| Formula | Symmetry | Case | Theory | Remark | Result | lab value |
|---|---|---|---|---|---|---|
| Te | - | film with its surfaces parallel to the (10-11) planes, ~15 Å thick, outermost Te replaced by S | GGA-PBEsol | - | workfunction 5.96 eV | - |
| Ga2AlIn3N6 | #157 | - | PET-OMat-S (machine-learned potential) | - | bulk modulus 139 GPa | - |
| BiSb3Te6 | Cm | neutral Te vacancy (site 2 of 6), 30-atom cell | r2SCAN+D3(BJ) | - | calculated largest energy gap near the Fermi level 0.303 eV; calculated electronic gap between occupied and empty levels 0.303 eV | undoped BiSb3Te6 (alloy, R-3m): band gap = 0.17 eV (FTIR absorption edge) |
| rocksalt CdO | - | neutral interstitial cadmium (Cd(i)), 32-atom simulation cell | GGA-PBEsol | - | maximum change in position of a host atom 0.545 angstrom | - |
| Sc3Ga2B4Al3N12 | #143 | - | r²SCAN | - | harmonic mean of the directional hole effective masses 1.175 mₑ | - |
| GaAl2In3P3As3 | #8 | (010) facet, t_film = 6.1 Å | PBE0@PBE | - | ionization potential 5.93 eV | - |
| AlGa2ScO6 | #146 | neutral gallium vacancy (V(Ga)) (site 2 of 2), 40-atom simulation cell | GGA-PBEsol | - | average outward displacement of the defect's nearest neighbors 0.188 angstrom; maximum change in position of a host atom 0.230 angstrom | - |
| VMoWS6 | #8 | ultrathin sheet, 2 layers thick | r2SCAN+rVV10 | - | DOS within ~0.2 eV of EF 0.372 states/eV per atom | - |
| YCI | #12 | ultrathin sheet, 1-layer slab | PBE+D3(BJ) | - | energy of cleavage 0.28 J/m^2 | - |
| SnSe2 | - | neutral tin vacancy (V(Sn)) in a sheet, +0.5% in-plane biaxial strain, 36-atom supercell, Se-rich conditions | GGA-PBEsol | doubtful: it includes the strain energy of another functional's geometry | defect formation energy 2.33 eV | - |
| Nb3WTa2C3N3 | #157 | - | PET-OMat-S (machine-learned potential) | - | cell volume per atom 10.9 Å3/atom | - |
| TaTiCN | #160 | (11-20) facet, t_film = 6.1 Å | r²SCAN | doubtful | DOS within ~0.2 eV of EF 0.401 states/eV per atom | - |
| Ga3InC3 | #187 | - | PET-OMat-S (machine-learned potential) | - | bulk modulus 110 GPa | - |
| WSiC2 | #160 | - | GGA-PBE | - | DOS within ~0.2 eV of EF 0.402 states/eV per atom; average band velocity magnitude at EF 3.347 10⁵ m/s; polycrystalline shear modulus in the Voigt-Reuss-Hill approximation 115.5 GPa; Hill-averaged Young's modulus 294.9 GPa; C11 415.8 GPa; C12 127.0 GPa | - |
| Ga2In3P3As2 | #8 | neutral arsenic vacancy (V(As)) (next to 3 Ga and 1 In), 30-atom simulation cell | r²SCAN | - | average outward displacement of the defect's nearest neighbors -0.156 angstrom; maximum change in position of a host atom 0.686 angstrom | - |
| Co2GeSi | P21 | (001) surface, 13.7 Å film | GGA-PBE | - | average nearest-neighbour interatomic distance 2.316 angstrom; slab thickness d between the centres of the outermost atoms 12.97 angstrom; minimum atomic pair distance r_min 2.226 angstrom | - |